| Crystal | Space group | Case | Method | Remark | Result | measured |
|---|---|---|---|---|---|---|
| Mg2GeTiO6 | Cc | - | r²SCAN | - | D_calc 3.654 g/cm3; average nearest-neighbor distance 1.817 angstrom; a-axis length 10.70 angstrom; unit-cell edge length b 8.872 angstrom; unit-cell edge length c 5.549 angstrom; conventional unit-cell parameter β 113.8 degrees | - |
| cubic zinc(II) sulfide | - | (001) biaxial strain, ε = +1.6% | GLLB-SC | - | effective mass of electrons 0.20 m_0 | unstrained ZnS (zincblende, F-43m): electron mass 0.3 m_e (298 K) |
| rocksalt cesium chloride | - | - | GGA-PBEsol | - | average ε∞ 2.504; orientationally averaged refractive index in the long-wavelength limit 1.583; refractive index difference ne − no 0.000 | refractive index 1.534 (B1, at 589 nm, high-temperature form); CsCl (phase not stated): electronic permittivity 2.6 (square of refractive index, labelled sodium D line) |
| GeSi2N4 | Cc | (001) biaxial strain, ε = -2% | GGA-PBEsol | - | longest Ge–X distance (X = first-shell neighbor) 1.839 angstrom; strain component in the direction normal to (001) 1.281 % | - |
| h-MgO | P63/mmc | -1.6% biaxial strain in the (11-20) plane | rigid-ion Morse (force field) | without LO-TO splitting | highest Γ-point phonon frequency 639 cm-1 | unstrained MgO (rocksalt, Fm-3m): highest zone-centre phonon 396.5 cm⁻¹ (single crystal, 295 K, infrared reflectance) |
| tantalum arsenide | I4_1md | - | PET-MAD-S 1.6 (machine-learned potential) | - | average volume per atom 17 Å³ per atom | - |
| Ge3Si3N8 | P-6 | - | PET-OMAD-S+D3(BJ) (machine-learned potential) | - | formation energy per atom -0.8 eV per atom | - |
| Zn6VNb | P4/mmm | (001) biaxial strain, ε = +1.5% | GGA-PBE | - | theoretical VBM–CBM gap 0.0 eV | - |
| zinc indium selenide | I-4 | - | GGA-PBEsol | - | hole effective mass (harmonic mean over directions) 0.218 m_0 | - |
| SnZrS4 | - | two-dimensional (2D) nanosheet, in-plane strain: +0.5%, biaxial | HSE06@PBE | - | electron affinity (EA) 6.1 eV | - |
| NbTaNa2O6 | R3 | (0001) biaxial strain, ε = -3% | r²SCAN | - | average volume per atom 11 Å³ per atom | - |
| ZrSSe | P2/m | - | PBE+D3(BJ) | - | theoretical VBM–CBM gap 0.2 eV | ZrSSe (alloy, P-3m1): band gap 1.32 eV (optical absorption) |
| wurtzite MgSe | P63mc | +4.5% biaxial strain in the (11-20) plane, other dimensions held | MACE-MPA-0 (machine-learned potential) | - | elastic strain energy 33.91 meV per atom; ⟨σ∥⟩ (tension positive) 4.064 GPa | - |
| Al2BN3 | - | two-dimensional (2D) nanosheet | GGA-PBEsol | - | lowest q = 0 optical phonon frequency ν_opt (minus sign if imaginary) 193.6 cm-1 | - |
| β-pyrochlore Os2RbO6 | - | - | GGA-PBEsol | - | average volume per atom 14 Å³ per atom | volume 14.37 Å³/atom (300 K, diffraction) |
| CoNi3Si8 | Cmmm | +6.75% shear strain between [100] and [001] | MACE-MPA-0 (machine-learned potential) | - | elastic strain energy 7.935 meV per atom; τ_shear 2.874 GPa | - |
| VNbO4 | Cmmm | on the lattice of TaNbO4 | revTPSS | - | DOS near EF (about ±0.2 eV) 0.402 states/eV per atom; spin polarization ratio near the Fermi energy 72.33 %; maximum spin magnetic moment on a single atom 1.521 μB | - |
| gamma-CuTi-type AgZr | - | - | MACE-MPA-0 (machine-learned potential) | doubtful: it relaxed to a cell whose proportions differ from the given one's by over 8% | formation energy per atom -0.1 eV per atom | - |
| Mg2AgOH3 | P4/mmm | - | GGA-PBEsol | - | DOS near EF (about ±0.2 eV) 0.076 states/eV per atom | - |
| Al3Sc4N7 | R-3m | (0001) biaxial strain, ε = -4.5% | r²SCAN | - | hole effective mass (harmonic mean over directions) 0.525 m_0; elastic strain energy 81.05 meV per atom; ⟨σ∥⟩ (tension positive) -30.63 GPa | - |
| CsHg4As3 | P4/mmm | - | PET-MAD-S 1.6 (machine-learned potential) | doubtful: it relaxed to a cell whose proportions differ from the given one's by over 8%; without LO-TO splitting | highest Γ-point phonon frequency 135 cm-1 | - |
| K4PCl | R-3m | - | GGA-PBEsol | - | lowest q = 0 optical phonon frequency ν_opt (minus sign if imaginary) 58.35 cm-1 | - |
| ZnMgSe2 | P3m1 | - | HSE | - | theoretical direct band gap 2.619 eV | - |
| fluorite-type SiO2 | Fm-3m | - | PBE+D3(BJ) | - | average volume per atom 8 Å³ per atom | SiO2 (P3121): volume 12.58 Å³/atom (diffraction) |
| berthierite (FeSb2S4) | - | - | HSEsol | - | theoretical VBM–CBM gap 1.3 eV | - |
| NbPb2ScO6 | Amm2 | -4.5% (100) biaxial strain, out-of-plane dimension fixed | GGA-PBEsol | doubtful | hole effective mass (harmonic mean over directions) 0.531 m_0 | - |
| FeB3N4 | P-6m2 | under 1.5 GPa pressure | r²SCAN | - | DOS near EF (about ±0.2 eV) 0.143 states/eV per atom | - |
| NiCoFe3 | Fmm2 | -3.6% (100) biaxial strain, out-of-plane dimension fixed | GGA-PBEsol | - | spin polarization ratio near the Fermi energy -23.57 %; maximum spin magnetic moment on a single atom 2.360 μB; ⟨σ∥⟩ (tension positive) -17.96 GPa | - |
| TaMoSe3Te | P3m1 | - | GGA-PBE | - | DOS near EF (about ±0.4 eV) 0.414 states/eV per atom | - |
| NbTaC2 | R-3m | - | LAK | - | DOS near EF (about ±0.2 eV) 0.339 states/eV per atom | - |
| CdZn3O4 | Cm | +3.6% biaxial strain in the (001) plane, other dimensions held | GGA-PBEsol | doubtful | elastic strain energy 24.02 meV per atom | - |
| Ba4HfZr3O12 | Im-3m | -2% biaxial strain in the (001) plane | DFT-LDA | - | hole effective mass (harmonic mean over directions) 1.143 m_0; elastic strain energy 15.72 meV per atom; ⟨σ∥⟩ (tension positive) -8.934 GPa | - |